At the DFT (PBEsol) level, Na2MnI5Br (space group I4mm) shows a mean atomic volume of 35.9 Å3/atom.

According to DFT (PBEsol), TaWMo3 (space group I4mm) has a mean atomic volume of 15.8 Å3/atom.

At the DFT (PBEsol) level, tetragonal Mg2LaNbO6 (space group I4/m) shows a mean atomic volume of 13.7 Å3/atom.

At the SCAN+rVV10 level, cubic Zr6CuIn (space group Pm-3) shows a mean atomic volume of 20.9 Å3/atom.

At the vdW-DF2 level, hexagonal HfVN2 (space group P-6) shows a mean atomic volume of 11.0 Å3/atom.

According to DFT (PBEsol), orthorhombic TaSi7C2Ge6 (space group Imm2) has a mean atomic volume of 18.4 Å3/atom.

As measured, HfSiO4 (I41/amd) has a volume of 10.73 Å³/atom (diffraction). At the BLYP level, hafnon (hafnium(IV) silicate) shows a mean atomic volume of 11.3 Å3/atom.

When NaIO3 (Pna21) is measured, the volume is 14.94 Å³/atom (diffraction). According to r2SCAN meta-GGA, rhombohedral NaIO3 (sodium iodate) (space group R3c) has a mean atomic volume of 15.6 Å3/atom.

At the DFT-LDA level, monoclinic SnPtS2Te2 (space group P2/m) (uniaxial [100] strain of -1.2%) (remark: doubtful: it relaxed to a cell whose proportions differ from the given one's by over 8%) shows a mean atomic volume of 23.4 Å3/atom.

At the r2SCAN meta-GGA level, monoclinic RbSnH (space group P2_1/m) shows a mean atomic volume of 30.7 Å3/atom.

According to optPBE-vdW, trigonal InGa5Bi6 (space group P3m1) has a mean atomic volume of 35.1 Å3/atom.

At the LAK level, trigonal FrK2F3 (space group P-3m1) (uniaxial [0001] strain of +1.2%) shows a mean atomic volume of 21.8 Å3/atom.